First-principles data

[r2SCAN] nickel gallium germanide (Ni4GaGe3) [#26]: cell volume per atom = 13 Å³/atom
[r2SCAN] Cu2CdSiO4 [I-42m], (213) surface (remark: perhaps lowered by a distortion): E_surf = 0.6 J/m^2
[G₀W₀@r²SCAN (with r²SCAN's spin-orbit coupling added)] GeSi2O6 [#15]: smallest vertical gap minus band gap by single-shot GW including spin-orbit effects = 0.04 eV
[PBEsol] Cu3Li2Na2Ge2C6 [#164]: crystallographic density Dx = 3.70 g/cc, E_compound − E_competing phases = 29 meV per atom, DOS at the Fermi level = 0.19 per eV per atom
[r²SCAN0] Cd2SiO4 [#148]: calculated band gap = 4.6 eV
[r²SCAN+rVV10, from the optical spectrum] La4GeSe3 [Pm-3m]: plasma frequency of the conduction electrons = 3.56 eV
[Boltzmann equation in r²SCAN] Sc2O2Te [#164], temperature: 300 (remark: without scattering by electrons): r2SCAN direction-averaged lattice thermal conductivity κL at 300 K = 8.2 W m⁻¹ K⁻¹, smallest eigenvalue of the κL tensor at 300 K (r2SCAN-BTE) = 6.80 W m⁻¹ K⁻¹, κL anisotropy (max/min) at 300 K from the r²SCAN phonon BTE = 1.32
[r2SCAN] Na6BaSn2O6 [R-3]: B0 = 45 GPa
[HSE06] hafnium oxide (Hf8O15) [#1]: calculated band gap = 2.4 eV
[r²SCAN+U] potassium copper oxide (K5CuO4) [#2]: heat of formation = -1.2 eV/atom
[r²SCAN+rVV10] SiTe4 [P-4]: cell volume per atom = 34 Å³/atom
[r2SCAN] vanadium boride (VB4) [#58], (1 1 0) facet: E_surf = 2.4 J/m^2
[Meep, on r²SCAN with the gap of HSE06] Bi4Rh3NiHf3Lu [#160]: ER of the wire-grid polarizer (WGP) at 365 nm = 50.3 dB, WGP transmission T (λ = 365 nm) = 60 %
[r²SCAN, for one domain at 0 K] LiCaCuSiS4 [I-4]: magnitude of d33 along [001] = 0.0 pC/N
[r²SCAN+rVV10, from the Fermi surface] intermetallic In4Ga3Al [#139]: average plasma frequency ωp = 10.18 eV
[r²SCAN+rVV10] Tl3AsS3 [#160]: cell volume per atom = 26 Å³/atom [experimental value: volume 26.41 Å³/atom (diffraction)]
[r2SCAN] BSO4F [P3]: crystallographic density Dx = 2.41 g/cc, E_compound − E_competing phases = 26 meV per atom, cohesive energy Ec = 4.90 eV/atom
[r2SCAN] intermetallic Li3Au2Sn2 [#115]: width of the transparency window above the lowest plasmon = 0.00 eV, spectral bandwidth of optical hyperbolicity = 0.00 eV, chroma √(a*² + b*²) = 46, color coordinate L* = 91, a* (redness/greenness) = -11, b* component in CIE L*a*b* color space = 44
[HSE06, with a core hole] BaAu2O2 [I41/amd], element: O: spread of O 1s binding energies across sites (HSE06) = 0.00 eV
[HSE06+D3] BeH2 [Ibam]: calculated minimum direct band gap = 6.12 eV, crystallographic density Dx = 0.66 g/cc, E_compound − E_competing phases = 64 meV per atom [experimental value: BeH2 (amorphous): density 0.65 g/cm³ (298 K)]
[PBEsol] silver tantalum oxide (AgTa3O8) [#2]: magnetic moment per atom = 0.0 μB per atom
[r2SCAN] intermetallic CoGa [#148]: cell volume per atom = 12 Å³/atom [experimental value: CoGa (Pm-3m): volume 11.98 Å³/atom (diffraction)]
[G₀W₀@PBEsol] LuB4 [P4/mbm], start: PBEsol: excited-electron lifetime at 2 eV from one-shot GW on top of PBEsol = 12.8 fs, electron inelastic mean free path at 2 eV (G0W0 on top of PBEsol) = 10.5 nm, τh at 2 eV (G₀W₀, PBEsol starting point) = 18.0 fs, hole IMFP at 2 eV from PBEsol-based G0W0 = 5.9 nm, electron inelastic mean free path at 5 eV (G0W0 on top of PBEsol) = 1.3 nm
[r2SCAN] La3Ge6N11 [#100]: magnetic moment per atom = 0.0 μB per atom